- Zn3N2 (R-3c, #167): HSE12 calculated E_gap 1.31 eV; vs experiment: Zn3N2 (Ia-3): optical gap 1.28 eV (film, optical transmission)
- CrAl (Fd-3m, #227), (110) biaxial strain, ε∥ = +3%, ε⊥ = 0: rMS-RPBEl total magnetic moment per atom 0.00 μ_B/atom
- La2Cd2Ge (Cmcm, #63), [100] axis strained uniaxially by -0.75%: DFT (PBEsol) density of states within about 0.2 eV of the Fermi energy 0.934 states/eV per atom, energy relative to the unstrained structure 0.391 meV/atom, longitudinal stress in uniaxial tension (+) or compression (−) -0.467 GPa
- ZrHfSe2Te2 (P2/m), +3% uniaxial strain along [100], other dimensions held: HISS calculated E_gap 0.23 eV
- Ag2CoGeSe4 (Pmn21, #31), 90-degree spiral spin configuration: HSE06 hybrid DFT total magnetic moment per atom 0.00 μ_B/atom
- C18H4I4N4S4 (P-1, #2): rVV10 average volume per atom 15.7 Å^3/atom
- CH4Sb2Te (P21212, #18), at 0.5 GPa: DFT-LDA calculated E_gap 0.00 eV
- W2N3 (P63/mmc, #194): r2SCAN+D3(BJ)-ATM calculated E_gap 0.00 eV
- La3Ta2N5O2 (I4/mmm, #139): EV93 average electron effective mass 0.19 m_e
- 15R-ZnS: DFT (PBEsol) calculated E_gap 2.11 eV; vs experiment: ZnS (phase not stated): band gap 3.8 eV (298 K)
- Cs2LiAlH6 (Fm-3m), on the lattice of Rb2LiAlH6: HSE06 hybrid DFT calculated E_gap 3.52 eV
- Sr2LiCuP2 (Pmm2, #25): r2SCAN meta-GGA cell length a 4.168 Å, lattice parameter b 4.284 Å, unit-cell parameter c 14.49 Å, theoretical density 3.948 g/cm^3, mean nearest-neighbour distance 2.655 Å
- Ti2ZrMoSe8 (C2/m, #12), (100) biaxial strain, ε∥ = +3%, ε⊥ = 0: rVV10 density of states within about 0.4 eV of the Fermi energy 0.442 states/eV per atom, spin polarisation near the Fermi level 36.40 %, maximum spin magnetic moment on a single atom 1.475 Bohr magnetons, energy relative to the unstrained structure 13.50 meV/atom, avg. in-plane stress (+ = tension) 3.021 GPa
- GaAlB6N8 (Pmm2, #25), at 1 GPa: HSE06 hybrid DFT calculated smallest direct gap 3.675 eV
- InGa4Al2N7 (R3m, #160): SevenNet-0 (machine-learned potential) average volume per atom 12.0 Å^3/atom
- Ir5Ag (P4/mmm): optPBE-vdW (remark: without LO-TO splitting) highest phonon wavenumber at q = 0 (without LO–TO splitting) 191 cm-1